Simulation summary

formula	space group	case	theory	remark	top optical phonon [cm-1]	observed
alpha-GeTe	R3m	-1.5% biaxial strain in the (11-20) plane, other dimensions held	DFT-PBEsol	without LO-TO splitting	117	unstrained GeTe (rhombohedral, R3m): highest zone-centre phonon = 140 cm⁻¹ (A1 mode, Raman)
Li2NaPb	Fm-3m	-	MACE-MPA-0 (machine-learned potential)	without LO-TO splitting	274	-
AlInNSb	P3m1, trigonal	+2% uniaxial strain along [0001]	DFT-PBE	without LO-TO splitting	631	-
SSe₂Sn₃	P3̄m1, trigonal	-	CHGNet 0.3.0 (machine-learned potential)	without LO-TO splitting	139	-
Al₂CS	R3m, rhombohedral	+1% uniaxial strain along [11-20]	DFT (LDA)	without LO-TO splitting	749	-
B2 TiZn	Pm-3m	-0.8% biaxial strain in the (001) plane	PET-MAD-S 1.6 (machine-learned potential)	without LO-TO splitting	227	-
GeSi₃	P2/m, monoclinic	-2.4% biaxial strain in the (100) plane	GFN1-xTB (tight binding)	without LO-TO splitting	464	Si0.75Ge0.25 (diamond-type random alloy, Fd-3m): highest zone-centre phonon = 502 cm⁻¹ (film, 300 K, Raman scattering)
NaInGeF6	F-43m	-	PET-MAD-S 1.6 (machine-learned potential)	without LO-TO splitting	600	-
beta-Sn3N4	P63/m	-	DFT-r2SCAN	without LO-TO splitting	777	-
HfO₆Pb₂Ru	Fm3̄m, cubic	-	MACE-MPA-0 (machine-learned potential)	without LO-TO splitting	756	-
wurtzite AsIn	-	-	CHGNet 0.3.0 (machine-learned potential)	without LO-TO splitting	140	AsIn (P63mc): highest zone-centre phonon = 217.2 cm⁻¹ (nanostructure, 78 K, Raman scattering)
BiS₂Tl	R3̄m, rhombohedral	-1.2% uniaxial strain along [11-20]	DFT (LDA)	without LO-TO splitting	243	-
AlNbO₄	Pnc2, orthorhombic	-2.25% biaxial strain in the (100) plane	DFT-PBEsol	without LO-TO splitting	899	-
delta′-NNb	-	+2% uniaxial strain along [0001]	PET-OMAD-S (machine-learned potential)	without LO-TO splitting	641	-
NaLaHf2O6	P4/mmm	-	DFT-PBEsol	without LO-TO splitting	786	-
GeO₄Sn	Cmmm, orthorhombic	+1.5% uniaxial strain along [001]	DFT-PBE	without LO-TO splitting	729	-
CeTe	Fm3̄m, cubic	-	MACE-MPA-0 (machine-learned potential)	without LO-TO splitting	147	-
Mg₄P₂PbSb₂	P4/mmm, tetragonal	-	MACE-MPA-0 (machine-learned potential)	without LO-TO splitting	380	-
SrMgSeTe	R3m	-	revPBE+D3(BJ)	without LO-TO splitting	251	-
L12 MnPt₃	-	at 3 GPa	SevenNet-l3i5 (machine-learned potential)	without LO-TO splitting	204	-
InGaSe2	R3m	-	PET-MAD-S 1.6+D3(BJ) (machine-learned potential)	without LO-TO splitting	267	-
Tl2IBr	P4/mmm	-	DFT-PBEsol	without LO-TO splitting	66	-
zinc-blende GaSb	-	-	DFT (LDA)	without LO-TO splitting	229	highest zone-centre phonon = 225.6 cm⁻¹ (zinc blende, Raman scattering)
AlPPb₂S₆	Fm3̄m, cubic	-	DFT-PBEsol	without LO-TO splitting	375	-
LaLi2In	Fm-3m	at 2 GPa	DFT-PBE	without LO-TO splitting	351	-
AsGaIn₃PSb₂	Pmm2, orthorhombic	-3% uniaxial strain along [001]	PET-OMat-S (machine-learned potential)	without LO-TO splitting	288	-
PtRu	R3̄m, rhombohedral	+1% biaxial strain in the (0001) plane, other dimensions held	PET-MAD-S 1.6 (machine-learned potential)	without LO-TO splitting	216	-
CdHgMg₃Se₅	Imm2, orthorhombic	-	PET-MAD-S 1.6 (machine-learned potential)	without LO-TO splitting	319	-
Na₂O₂Pt	Immm, orthorhombic	-	DFT-PBE	without LO-TO splitting	529	-
CuAu-ordered AgInSe₂	-	-1.5% biaxial strain in the (110) plane	DFT (LDA)	without LO-TO splitting	208	unstrained AgInSe2 (I-42d): highest zone-centre phonon = 219 cm⁻¹ (single crystal, polarised far-infrared reflectivity at room temperature)
pyrite FeS2	Pa-3	-	BLYP	without LO-TO splitting	392	highest zone-centre phonon = 430 cm⁻¹ (pyrite, cubic, single crystal, 300 K, micro-Raman)
CuGaO₄Si	Cc, monoclinic	-1.5% biaxial strain in the (001) plane	DFT-PBE	without LO-TO splitting	957	-